Calculated properties

formula	symmetry	case	method	remark	result	expt.
SnGeS$_{4}$	-	nanosheet, constrained to the SnGeSe$_{4}$ lattice	revPBE	-	theoretical energy gap 1.07 eV	-
wurtzite ZnO	P63mc	+2% uniaxial strain along [0001], other dimensions held	PBE0@PBE	-	theoretical minimum direct band gap 3.084 eV	unstrained ZnO (adamantine, P63mc): band gap = 3.3 eV (300 K)
ZnSnO3	R3c	+3% biaxial strain in the (0001) plane	PBE	-	cell parameter a 5.511 Å; lattice parameter c 13.85 Å; density 6.347 g/cc; mean NN distance 2.065 Å; minimum distance from Sn to its nearest neighbors 2.103 Å; maximum distance from Sn to its first-shell neighbors 2.155 Å	unstrained ZnSnO3 (R3c): a = 5.262, c = 14.003 Å (powder)
CoRhAl	P3m1, trigonal	-	PBEsol	-	mean density of states in a window of roughly ±0.2 eV centred on E$_{F}$ 0.881 states/eV per atom; average electron speed at the Fermi level 2.944 10⁵ m/s; spin polarization near E$_{F}$ -35.57 %; largest on-site spin moment 0.990 μ_B	-
HfMoO$_{4}$	Pc, monoclinic	-	PBEsol	-	⟨d$_{NN}$⟩ (Mo site, 7-fold coordination) 2.073 Å	-
orthorhombic magnesium silicon nitride	-	under biaxial strain of +2% in the (010) plane, other dimensions fixed	PBEsol	-	mean NN distance 1.845 Å; minimum distance from Mg to its nearest neighbors 2.100 Å; maximum distance from Mg to its first-shell neighbors 2.164 Å	-
Na$_{9}$Ga$_{4}$	Cmcm, orthorhombic	under biaxial strain of +3% in the (001) plane, other dimensions fixed	PBEsol	-	strain energy 6.235 meV/atom; mean biaxial stress (tension positive) 1.191 GPa	-
MgHgSe$_{2}$	P6$_{3}$mc, hexagonal	-	PBE	-	lowest zone-center optical phonon frequency (negative if imaginary) 20.75 cm^-1	-
Na3As-type Rb3As	P63/mmc	-1% biaxial strain in the (0001) plane	PBE	doubtful	mean density of states in a window of roughly ±0.2 eV centred on E$_{F}$ 0.092 states/eV per atom	-
Ta$_{2}$PdSe$_{6}$	-	nanosheet, uniaxially strained in-plane by -0.8%, normal to a shortest lattice vector	PBEsol	-	mean density of states in a window of roughly ±0.2 eV centred on E$_{F}$ 0.172 states/eV per atom; strain energy 0.592 meV/atom; uniaxial stress (tension positive) -0.642 N/m	-
Ba$_{2}$RuNbO$_{6}$	P4/mmm, tetragonal	-	r2SCAN	-	ΔE$_{f}$ -2.71 eV atom⁻¹	-
GeSiO$_{4}$	I4$_{1}$md, tetragonal	-	PBEsol	-	conduction-band effective mass 0.31 m₀	-
LaPb$_{2}$TaO$_{6}$	R$\bar{3}$, rhombohedral	-	SevenNet-l3i5+D3(BJ) (machine-learned potential)	without LO-TO splitting	highest optical phonon frequency at Γ 739 cm^-1	-
AlSb	F-43m	-	r²SCAN+SOC	-	hole effective mass (harmonic mean over directions) 0.179 m₀	hole mass = 0.4 m_e (zincblende, 300 K)
MgIn2GeO6	P-6m2	at 6 GPa	LDA	-	cell parameter a 3.375 Å; lattice parameter c 11.30 Å; density 6.298 g/cc; mean NN distance 1.920 Å; minimum distance from O to its nearest neighbors 1.755 Å; maximum distance from O to its first-shell neighbors 2.047 Å	-
Sn$_{2}$Ge$_{3}$S$_{5}$	C2/m, monoclinic	-	PET-OMat-S (machine-learned potential)	-	lowest zone-center optical phonon frequency (negative if imaginary) -95.16 cm^-1	-